Simulation summary

According to r²SCAN+rVV10, PbAs2Se4 (R-3m) has a volume of 24.5 Å³/atom.
According to r2SCAN, TiV2N (P4/nmm) has a volume of 11.7 Å³/atom.
According to r2SCAN, Sc2CoSn2 (C2/m) has a volume of 20.4 Å³/atom.
According to r²SCAN+rVV10, Cs2NaCaCl5 (Cmc21) has a volume of 31.4 Å³/atom.
At the r2SCAN level, PaGe3 (Pm-3m) shows a volume of 19.2 Å³/atom.
According to r²SCAN+rVV10, RbHIBr (Pm) has a volume of 36.6 Å³/atom.
According to r2SCAN, Mg3NbPt12 (P4/mmm) has a volume of 15.3 Å³/atom.
According to r2SCAN, La4Fe3In16 (P4/mmm) has a volume of 24.6 Å³/atom.
According to r²SCAN+U, CaLa2Cr2Ti2O12 (C2) has a volume of 11.7 Å³/atom.
At the r²SCAN+U+rVV10 level, CrI2F2 (Cmmm) shows a volume of 23.5 Å³/atom.
At the r²SCAN+rVV10 level, K3La2DyTe6 (C2/m) shows a volume of 37.2 Å³/atom.
According to r2SCAN, FeCo2Ni9 (P4/mmm) has a volume of 10.7 Å³/atom.
According to r2SCAN, SrAg2Ga (Pnma) has a volume of 22.6 Å³/atom.
According to r2SCAN, Sc3Ag4Ge2Si2 (Immm) has a volume of 18.0 Å³/atom.
According to r²SCAN+U, La2MnRhO6 (C2/m) has a volume of 12.3 Å³/atom.
At the r²SCAN+rVV10 level, LuOCl (R-3m) shows a volume of 18.1 Å³/atom.
According to r²SCAN+rVV10, RbCaPuBr6 (P-31c) has a volume of 38.1 Å³/atom.
At the r2SCAN level, La2CuGa3 (Pmm2) shows a volume of 23.4 Å³/atom.
According to r2SCAN, ordered K0.5Na0.5PaO3 (R3) has a volume of 15.7 Å³/atom.
According to r2SCAN, Zr2Au3Al (Fmmm) has a volume of 18.3 Å³/atom.
At the r2SCAN level, Sr2MgRh4Bi3 (P-4m2) shows a volume of 23.0 Å³/atom.
Experimentally, C8H10BrNO (P-1) has a volume of 10.09 Å³/atom (295 K, diffraction). At the r²SCAN+rVV10 level, C8H10BrNO (P-1) shows a volume of 9.4 Å³/atom.
According to r2SCAN, Ag6RhF8 (R-3m) has a volume of 14.2 Å³/atom.
According to r2SCAN, NiRhIr (Imm2) has a volume of 12.9 Å³/atom.